MgBeGe2P4 in I-4 by PBEsol => single-crystal elastic constant C13 58.63 GPa, single-crystal elastic constant C33 122.0 GPa, single-crystal elastic constant C44 54.89 GPa, Poisson's ratio from the Hill-averaged bulk and shear moduli 0.269, polycrystalline longitudinal elastic wave velocity v_l 6.475 km/s, aggregate shear-wave velocity V_S 3.640 km/s
WTiSn2Te8 in C2/m by PET-OMAD-S (machine-learned potential) => bulk modulus B 20 GPa
NiRu in Pm-3m by revTPSS => formation enthalpy 0.27 eV/atom
C4H12CuN2O4 in P2_1/c, at 2 GPa by r2SCAN+D3(BJ) => cell volume per atom 7.5 Å3/atom [experimental value: C4H12CuN2O4 (P21/c) at ambient pressure: volume 8.71 Å³/atom (295 K, diffraction)]
Zn3SeTe2 in C222, (001)-plane biaxial strain: -0.75% by HLE17 (remark: doubtful) => directionally averaged hole effective mass (harmonic mean) 0.472 m_e
UCo2Ni2In in Pm by PBEsol => formation enthalpy -0.16 eV/atom
MnB2 in P6/mmm by RPA@PBEsol (remark: doubtful: it includes the strain energy of another functional's geometry) => formation enthalpy -0.28 eV/atom [experimental value: formation enthalpy -94.2 kJ/mol (298 K)]
TiReS4 in P-3m1, at 1 GPa by HSE06 => total magnetic moment per atom 0.15 μ_B/atom
CaS2 in C2/c by LDA => cell volume per atom 20.7 Å3/atom
As4SeO7 in P-1 by r2SCAN+D3(BJ) => computed E_g^dir 2.531 eV
Mn2AlB2 MAB phase in Cmmm, parallel spin configuration by PBEsol => cell parameter a 2.870 Å, unit-cell parameter b 10.99 Å, lattice parameter c 2.796 Å, ρ 5.966 g/cc, mean NN distance 1.991 Å [experimental value: Mn2AlB2 (orthorhombic Fe2AlB2-type MAB phase, Cmmm): a = 2.918, b = 11.038, c = 2.893 Å (single crystal, on the paper's own axes)]
Cs2CuNiCl6 in P-3m1 by WC => total magnetic moment per atom 0.30 μ_B/atom
In2Te3 in Fmm2 by rev-vdW-DF2 => cell volume per atom 31.7 Å3/atom [experimental value: In2Te3 (F-43m): volume 35.18 Å³/atom (diffraction)]
Cs2CuAuCl2Br4 in I4/mmm by PBEsol => directionally averaged hole effective mass (harmonic mean) 0.269 m_e
Mn2IrNi3Ga2 in P-4m2 by SevenNet-l3i5 (machine-learned potential) (remark: without LO-TO splitting) => ω_max(Γ) 238 cm^-1
2H-ScCuO2 by HSE06 => cell volume per atom 12.9 Å3/atom [experimental value: volume 12.79 Å³/atom (250 K, diffraction)]
Te3P4 in R-3m by rev-vdW-DF2 => cell volume per atom 22.6 Å3/atom
MoW3Se7Te in P3m1 by r2SCAN+D3(BJ) => cell parameter a 3.325 Å, lattice parameter c 26.42 Å, ρ 8.719 g/cc, mean NN distance 2.545 Å
Ti4MnPd3 in P4/mmm by HSE06 => bulk modulus B 170 GPa
BaVAs2O8 in C2/m, at 15 GPa by PBEsol => DOS near E_F (about ±0.4 eV) 0.204 states/eV per atom, spin polarisation near the Fermi level 95.20 %, maximum spin magnetic moment on a single atom 0.932 μ_B
NbPt2Al3 in P4/mmm by HSE06 => cell volume per atom 15.0 Å3/atom
MnCoNi2Al4 in P4/mmm by PBEsol => bulk modulus B 180 GPa
MgTaRh2 in P4/mmm by PBEsol => Debye temperature Θ_D from the average sound velocity 255.5 K
HfZr2Rh3 in Immm, (001)-plane biaxial strain: -1% by OFR2 => computed E_g 0.00 eV